First-principles data

compound & symmetry & system & experiment & method & result \\
\hline
cubic BeLiSb & F$\bar{4}$3m & - & - & r²SCAN+rVV10 & mass per unit volume 4.54 g/cm3; energy relative to competing phases -13 meV per atom; E$_{coh}$ per atom 3.11 eV per atom \\
tetragonal I$_{2}$K$_{4}$O & I4/mmm & - & - & HSE06 hybrid DFT & calculated minimum vertical gap between the valence and conduction bands 2.53 eV \\
cubic LuO$_{6}$PaRa$_{2}$ & Fm$\bar{3}$m & - & - & r2SCAN meta-GGA & formation energy -3.6 eV per atom \\
orthorhombic ClO$_{4}$SSc & Pnma & - & - & r²SCAN+rVV10 & mass per unit volume 2.69 g/cm3; energy relative to competing phases 2 meV per atom; E$_{coh}$ per atom 5.18 eV per atom \\
AgSbS2 & R-3m & - & AgSbS2 (miargyrite, monoclinic, Cc): band gap 1.72 eV (powder, diffuse reflectance spectroscopy) & HSE06 hybrid DFT & calculated minimum vertical gap between the valence and conduction bands 1.38 eV \\
tetragonal Hg$_{6}$K$_{2}$S$_{7}$ & P$\bar{4}$2$_{1}$m & - & band gap 1.51 eV & HSE06 hybrid DFT & calculated band gap E$_{g}$ 1.5 eV \\
orthorhombic Br$_{3}$NbO & Ama2 & - & - & r²SCAN+rVV10 & total magnetic moment per atom 0.0 μB per atom \\
orthorhombic CaGeRhSi & Cmcm & - & - & r2SCAN meta-GGA & formation energy -0.7 eV per atom \\
rhombohedral PdPt$_{2}$S$_{6}$ & R$\bar{3}$m & - & - & r²SCAN+rVV10 & calculated band gap E$_{g}$ 0.5 eV \\
Ta9O21(PO4) & P4/n & - & - & r2SCAN meta-GGA & formation energy -3.0 eV per atom \\
monoclinic LiMn$_{2}$Ni$_{2}$P$_{12}$ & Cm & no spin & - & r2SCAN meta-GGA & mass per unit volume 4.24 g/cm3; E$_{coh}$ per atom 3.78 eV per atom; density of states at the Fermi level 0.494 per eV per atom \\
In4SiS4 & Cc & - & - & r²SCAN+rVV10 & formation energy -0.5 eV per atom \\